DFT results

DFT (r2SCAN) predicts that trigonal La-Y-Ag-Pb compound LaYAg2Pb2 [P3m1] has a volume per atom of 26.2 Å³/atom.
As measured, C9H10Br3NO (P-1) has a volume of 11.17 Å³/atom (150 K, diffraction). r2SCAN+rVV10 predicts that C9H10Br3NO [P-1] has a volume per atom of 10.8 Å³/atom.
DFT (r2SCAN) predicts that tetragonal AsGdORh [P4/nmm] has a volume per atom of 16.6 Å³/atom.
DFT (r2SCAN) predicts that Zr3Ir2PdAl3 [P-62m] has a volume per atom of 17.4 Å³/atom.